## rhombohedral Hg2Zn3S2Te3 in R3m, +1% biaxial strain in the (10-10) plane
DFT (PBEsol) results
mean atomic volume: 27 Å³/atom

## cubic MgHg3Se4 in P-43m
TM results
mean atomic volume: 28 Å³/atom

## rhombohedral BaLa2SnO6 in R3, +1.5% uniaxial strain along [0001]
r2SCAN meta-GGA results
mean atomic volume: 17 Å³/atom

## monoclinic PbGe in C2/m, at 2 GPa
r2SCAN meta-GGA results
mean atomic volume: 30 Å³/atom

## CaHOAt in C2/m
r2SCAN meta-GGA results
mean atomic volume: 22 Å³/atom

## rhombohedral In2S in R-3m
r2SCAN+SOC results
mean atomic volume: 25 Å³/atom

## AgHgPS4 in Pc
PET-OMAD-S+D3(BJ) (machine-learned potential) results
mean atomic volume: 20 Å³/atom

## orthorhombic CsRbLi2I4 in Imm2
rSCAN results
mean atomic volume: 42 Å³/atom

## cubic Mn3Pb in Pm-3m
DFT (PBEsol) results
remark: not the ground state
mean atomic volume: 14 Å³/atom

## hexagonal SrMgNI in P63mc
DFT (PBEsol) results
mean atomic volume: 21 Å³/atom

## tetragonal BaCaGa in P4/nmm
HSEsol+SOC results
mean atomic volume: 35 Å³/atom

## tetragonal SrPbCl4 in P4/mmm
SevenNet-0 (machine-learned potential) results
mean atomic volume: 30 Å³/atom

## cubic CuSnBi in F-43m, at 3 GPa
DFT-LDA results
mean atomic volume: 22 Å³/atom

## Cs2VOF5 in I4mm
vdW-DF-cx results
mean atomic volume: 20 Å³/atom

## orthorhombic ZnSiP2 in Pna21
vdW-DF2 results
mean atomic volume: 21 Å³/atom

## orthorhombic Ca3SrO4 in Cmmm
MACE-MPA-0 (machine-learned potential) results
mean atomic volume: 15 Å³/atom

## tetragonal MgZr3 in I4/mmm
DFT (PBEsol) results
mean atomic volume: 22 Å³/atom

## Cd2HgS3 in P-4m2
r2SCAN meta-GGA results
mean atomic volume: 26 Å³/atom

## Co2Ir2Sb4TeSe3 in P1
PET-OMat-S (machine-learned potential) results
mean atomic volume: 20 Å³/atom

## tetragonal PtRuNi2Si2 in P4mm
HSE06 hybrid DFT results
mean atomic volume: 12 Å³/atom

## NaScO2 in I-42d
optB88-vdW results
mean atomic volume: 15 Å³/atom
lab value: NaScO2 (R-3m): volume 11.77 Å³/atom (diffraction)

## rhombohedral B6P in R-3m, at 15 GPa
r2SCAN meta-GGA results
mean atomic volume: 8 Å³/atom

## tetragonal CdHg2Zn2Se5 in I-4m2, -2% biaxial strain in the (001) plane
r2SCAN meta-GGA results
mean atomic volume: 26 Å³/atom

## tetragonal Ni2Ag2SnSb in P4mm
DFT-LDA results
mean atomic volume: 16 Å³/atom

## monoclinic RbAuClF2 in C2/m
PET-MAD-S 1.6 (machine-learned potential) results
remark: doubtful: it relaxed to a cell whose proportions differ from the given one's by over 8%
mean atomic volume: 24 Å³/atom

## theta-Al2Cu in I4/mcm
r2SCAN meta-GGA results
mean atomic volume: 14 Å³/atom
lab value: volume 14.96 Å³/atom (diffraction)

## trigonal SrLaAu2P2 in P-3m1, -2.4% uniaxial strain along [11-20]
r2SCAN+rVV10+SOC results
mean atomic volume: 22 Å³/atom

## monoclinic Mg2CdI6 in C2/m
r2SCAN+D3(BJ) results
mean atomic volume: 35 Å³/atom

## monoclinic MgBe2SeS2 in Cc
CHGNet 0.3.0+D3(BJ) (machine-learned potential) results
mean atomic volume: 17 Å³/atom

## tetragonal CdBe4S4Se in I-4m2
DFT (PBEsol) results
mean atomic volume: 16 Å³/atom

## Ba2CdB2O6 in C2/m
SevenNet-0 (machine-learned potential) results
mean atomic volume: 14 Å³/atom

## trigonal CsYSnCl6 in P312, -2.25% biaxial strain in the (0001) plane
mBEEF results
mean atomic volume: 37 Å³/atom